First-principles data

We ran DFT-HSE06 on TiWCoAg (Pm) (remark: doubtful: it includes the strain energy of another functional's geometry) and found that its formation energy is 0.37 eV atom⁻¹.
When ZrSeS (P2/m) is calculated with rev-vdW-DF2, the conduction-band effective mass is 0.41 m₀.
We ran MGGAC on S1 Se1 Ti1 (#160) (superlattice with 2/2 periodicity) and found that its D(E) averaged from about 0.4 eV below to about 0.4 eV above EF is 0.264 states/eV per atom.
We ran DFT-r2SCAN on Al3 Ga3 Ir2 Rh4 (#47) (superlattice with 2/2 periodicity) and found that its average distance from Al to its 8 nearest neighbors is 2.588 Å.
We ran DFT (LDA) on Bi2 O8 Sb1 V1 (#82) (superlattice with 1/1 periodicity) and found that its reciprocal of the direction-averaged inverse hole effective mass is 1.226 m₀.
We ran MS-PBEl on Ag1 Au1 Mg2 Y4 (#123) (superlattice with 1/1 periodicity) (remark: doubtful: it includes the strain energy of another functional's geometry) and found that its formation energy is -0.34 eV atom⁻¹.
When Au2 Sc1 Ti1 (#25) (superlattice with 3/3 periodicity) is calculated with DFT-PBEsol, the formation energy is -0.61 eV atom⁻¹.
Measurements on AuCu3 (Pm-3m) find a volume of 13.08 Å³/atom (diffraction). We ran DFT-PBEsol on AuCu3 (I4/mmm) and found that its volume per atom is 12.8 Å³ per atom.
When Co1 Mo1 Ni1 W1 (#123) (superlattice with 2/2 periodicity) is calculated with DFT-PBEsol, the volume per atom is 12.8 Å³ per atom.
When Cr1 Ru2 Zn2 (#139) is calculated with mBEEF, the D(E) averaged from about 0.4 eV below to about 0.4 eV above EF is 0.661 states/eV per atom.
We ran PBEsol+DMFT on Bi1 Co1 In2 La1 (#123) and found that its largest screened d-shell local moment in the paramagnetic phase is 0.168 μB, its max. d-shell μ_inst is 1.333 μB and its quasiparticle mass renormalisation is 1.143.
We ran PET-MAD-S 1.6 (machine-learned potential) on Rh1 Ti4 Zn1 (#129) (superlattice with 2/2 periodicity) and found that its compression modulus is 124 GPa.
We ran MACE-MPA-0 (machine-learned potential) on Ag2 Au1 Ni1 (#160) and found that its Voigt–Reuss–Hill shear modulus is 31.53 GPa, its modulus of elasticity (Hill average) is 85.94 GPa, its elastic modulus C11 is 162.1 GPa, its elastic modulus C12 is 88.35 GPa, its elastic modulus C13 is 69.77 GPa and its elastic modulus C33 is 161.9 GPa.
Measurements on RuAl (Pm-3m) find a formation enthalpy of -120 kJ/mol. When B2 RuAl (Pm-3m) is calculated with PET-OMat-S (machine-learned potential), the formation energy is -0.63 eV atom⁻¹.
We ran DFT-r2SCAN on Ba3 S1 Te2 (#164) and found that its conduction-band effective mass is 0.41 m₀.
When Pd6CuAuIn2 (C2) (1 + 1 superlattice) is calculated with MACE-MPA-0 (machine-learned potential), the Voigt–Reuss–Hill shear modulus is 39.81 GPa, the modulus of elasticity (Hill average) is 108.5 GPa, the highest Γ-point phonon frequency of the simulation cell is 187.8 cm-1, the Poisson's ratio (Voigt–Reuss–Hill average) is 0.362, the polycrystalline P-wave velocity is 3.998 km/s and the S-wave velocity of the polycrystalline material is 1.859 km/s.